With r²SCAN, Reuss's bound at 300 K, we obtain for ZnMg23Sr6 (space group Fm-3m) a bulk modulus (Reuss bound) at 300 K calculated with r²SCAN of 28.8 GPa.
With r²SCAN, Reuss's bound at 300 K, we obtain for AlB2-type ScB2 a bulk modulus (Reuss bound) at 300 K calculated with r²SCAN of 187.7 GPa. Experimentally, it has a bulk modulus of 196 GPa (powder, high-pressure X-ray diffraction).
Calculations on Ti3GaN2 (space group P63/mmc) with r²SCAN, Reuss's bound at 300 K yield a bulk modulus (Reuss bound) at 300 K calculated with r²SCAN of 187.4 GPa.
With r²SCAN+rVV10, Reuss's bound at 300 K, we obtain for Al5Mn13Cu6Te24 (space group C222) a bulk modulus (Reuss bound) at 300 K calculated with r²SCAN of 47.6 GPa.
Calculations on Pd3EuSe4 (space group Pm-3n) with r²SCAN, Reuss's bound at 300 K yield a bulk modulus (Reuss bound) at 300 K calculated with r²SCAN of 85.4 GPa.
With r²SCAN, Reuss's bound at 300 K, we obtain for Zn3Cd3Nd2Ge3 (space group P-62m) a bulk modulus (Reuss bound) at 300 K calculated with r²SCAN of 73.6 GPa.
With r²SCAN, Reuss's bound at 300 K, we obtain for spinel Mg2SiO4 a bulk modulus (Reuss bound) at 300 K calculated with r²SCAN of 183.2 GPa. When it is measured, the bulk modulus is 184 GPa (single crystal, single-crystal X-ray compression).
Calculations on YRhB2O6 (space group R-3) with r²SCAN, Reuss's bound at 300 K yield a bulk modulus (Reuss bound) at 300 K calculated with r²SCAN of 168.4 GPa.
With r²SCAN, Reuss's bound at 300 K, we obtain for ZnB2O4 (space group I-4) a bulk modulus (Reuss bound) at 300 K calculated with r²SCAN of 193.7 GPa.
With r²SCAN, Reuss's bound at 300 K, we obtain for beta1-Ni3Si a bulk modulus (Reuss bound) at 300 K calculated with r²SCAN of 228.2 GPa.
With r²SCAN, Reuss's bound at 300 K, we obtain for Al3Ta3Ti (space group P-6m2) a bulk modulus (Reuss bound) at 300 K calculated with r²SCAN of 160.6 GPa.
With r²SCAN, Reuss's bound at 300 K, we obtain for IrOs11Si12 (space group P3) a bulk modulus (Reuss bound) at 300 K calculated with r²SCAN of 206.1 GPa.